First-principles data

TiZr2HfO8 (I-42m, No. 121) / DFT (PBE) / conduction-band effective mass: 2.97 m₀
antifluorite dimagnesium germanide (Fm-3m, No. 225) / r2SCAN meta-GGA / ν_VRH: 0.160 / polycrystalline longitudinal sound velocity: 6.263 km/s / aggregate shear-wave velocity VS: 3.983 km/s / elastic-constant Debye temperature TD: 468.3 K [experimental value: Debye temperature 488 K]
Mn2CoPtNi4 (Pmm2) / DFT (PBE) / mean density of states in a window of roughly ±0.2 eV centred on EF: 1.138 states/eV per atom / spin polarization ratio near the Fermi energy: 25.07 % / largest atomic spin magnetic moment: 3.069 μB
lithium indate (I4_1/amd, No. 141), ε_biax = -2.4% in the (001) plane / DFT (PBEsol) / cell volume per atom: 10.9 Å3/atom
Mg4As2Se (P4/mmm, No. 123) / DFT-LDA (remark: without LO-TO splitting) / highest phonon wavenumber at q = 0 (without LO–TO splitting): 278 cm^-1
TiMoCN (P3m1) / PET-MAD-S 1.6 (machine-learned potential) / formation energy from the elements: -0.66 eV/atom
SnPbNa2O4 (P-6m2, No. 187), at a pressure of 5 GPa / DFT (PBE) / cell volume per atom: 15.5 Å3/atom
rock-salt TiN (Fm-3m) / r2SCAN meta-GGA / cell volume per atom: 9.5 Å3/atom [experimental value: volume 9.49 Å³/atom (diffraction)]
MnP-type nickel monosilicide (Pnma, No. 62), ε_biax = +1.6% in the (001) plane / CHGNet 0.3.0 (machine-learned potential) / cell volume per atom: 12.2 Å3/atom [experimental value: unstrained NiSi (Pnma): volume 12.09 Å³/atom (diffraction)]
AlRuLa2O6 (R-3, No. 148), uniaxial [0001] strain of -1.5% / LDA (VWN) / net magnetic moment μ: 0.10 μB per atom
Si2C3 (R3m, No. 160) / vdW-DF / theoretical energy gap: 0.00 eV
ordered Ge0.25Si0.75 (P3m1, No. 156), ε_biax = +1.2% in the (0001) plane / GLLB-SC / theoretical smallest direct gap: 0.683 eV
Ag3InO2 (Cmme, No. 67), at a pressure of 8 GPa / r2SCAN meta-GGA / cell volume per atom: 15.7 Å3/atom
hexagonal cadmium(II) telluride, initial structure: wurtzite / B3LYP / theoretical smallest direct gap: 1.655 eV [experimental value: CdTe (P63mc): band gap 1.47 eV (film, UV-Vis absorption)]
ordered NiGe0.25Si0.75 (Pm, No. 6), ε_biax = -2% in the (001) plane / DFT (PBEsol) / mean density of states in a window of roughly ±0.2 eV centred on EF: 0.299 states/eV per atom / strain energy per atom: 8.896 meV atom⁻¹ / average in-plane stress (tensile positive): -5.896 GPa
ZrCrCN (P4/mmm, No. 123) / MACE-MPA-0 (machine-learned potential) / shear modulus (VRH average): 149.2 GPa / E_VRH: 365.7 GPa / elastic stiffness c11: 469.4 GPa / elastic stiffness c12: 191.0 GPa / elastic stiffness c13: 69.96 GPa / elastic stiffness c33: 419.9 GPa
Mg3CdO4 (Cm) / DFT (PBEsol) / shortest Cd–X distance (X in the first shell): 2.146 Å / longest center-to-vertex distance in the Cd coordination polyhedron: 2.274 Å
plumbous chloride, two-dimensional structure, under an in-plane biaxial strain of +3% / WC / IP: 7.20 eV
marcasite-type cobalt diarsenide / DFT (PBE) / unit-cell parameter a: 5.119 Å / b-axis length: 5.902 Å / unit-cell edge length c: 3.113 Å / calculated density: 7.372 g/cc / mean distance to the closest neighbouring atom: 2.353 Å [experimental value: density 7.2 g/cm³ (orthorhombic)]
lanthanum monoxide (Fm-3m, No. 225) / r2SCAN meta-GGA / mean density of states in a window of roughly ±0.2 eV centred on EF: 0.476 states/eV per atom / Fermi velocity averaged over the Fermi surface: 7.362 10⁵ m/s
InAuTe2, two-dimensional structure / PET-OMAD-S (machine-learned potential) / lowest zone-center optical phonon frequency (negative if imaginary): 18.04 cm^-1
AuLuGe (P6_3mc, No. 186) / PET-MAD-S 1.6 (machine-learned potential) / formation energy from the elements: -0.79 eV/atom
Mn3MgSe4 (P-4m2, No. 115) / DFT (PBE) (remark: doubtful: it includes the strain energy of another functional's geometry) / formation energy from the elements: -0.62 eV/atom
HfSTe (P-3m1, No. 164) / rev-vdW-DF2 / mean density of states in a window of roughly ±0.2 eV centred on EF: 0.358 states/eV per atom